Computed values

tetragonal VCo6Ge (P4/mmm, #123) by DFT (r2SCAN) (remark: doubtful) → magnetization M 0.8 Bohr magnetons per atom
tetragonal BeMnS2 (I-42d, #122) by hybrid DFT (HSE06) → magnetization M 0.0 Bohr magnetons per atom
CuFeCl3I (P1) by hybrid DFT (HSE06) (remark: not the ground state) → magnetization M 0.8 Bohr magnetons per atom
trigonal Cs2LiCrBr6 (P-3m1, #164), up-up-down spin configuration by DFT (PBEsol) → magnetization M 0.1 Bohr magnetons per atom
rhombohedral Li3CuF6 (R3, #146) by hybrid DFT (HSE06) (remark: doubtful: the cells may be in different spin or electronic states, so their differences needn't come from the stated change) → magnetization M 0.2 Bohr magnetons per atom
tetragonal Sr4Cr3O10 (I4/mmm, #139), +1.6% isotropic strain within the (001) plane by mBEEF (remark: not the ground state) → magnetization M 0.4 Bohr magnetons per atom
trigonal FeMgSe (P-3m1, #164) by HSE06+D3(BJ) → magnetization M 1.0 Bohr magnetons per atom
Ru3CoPt2Ni2 (Pmmm) by DFT (PBEsol) → magnetization M 0.3 Bohr magnetons per atom
Ba2Cu2NiO2Se2 (I4/mmm) by MS1 → magnetization M 0.0 Bohr magnetons per atom
monoclinic HfTiVSe6 (Cm, #8), +3% uniaxial strain parallel to [010] by HSE06+D3(BJ) → magnetization M 0.2 Bohr magnetons per atom
rhombohedral CuAgIrBr6 (R3, #146) by r2SCAN+D3(BJ)-ATM (remark: doubtful: the smearing may have much effect on the result) → magnetization M 0.1 Bohr magnetons per atom
L10 FePd (P4/mmm), spins up-up-down by PBEsol+SOC → magnetization M 0.5 Bohr magnetons per atom [lab value: Fe0.5Pd0.5 (alloy, Fm-3m): saturation moment per atom = 1.604 μB]
tetragonal MnN (I4/mmm, #139) by mBEEF → magnetization M 0.0 Bohr magnetons per atom
orthorhombic IrCo2Cu2Al (Imm2, #44) by vdW-DF → magnetization M 0.5 Bohr magnetons per atom
monoclinic NiC2N2SeS (Cm, #8), parallel spins by DFT (LDA) → magnetization M 0.3 Bohr magnetons per atom
tetragonal Ti3Au2In (P4/mmm, #123), external pressure of 4 GPa by r2SCAN-L (remark: doubtful) → magnetization M 0.4 Bohr magnetons per atom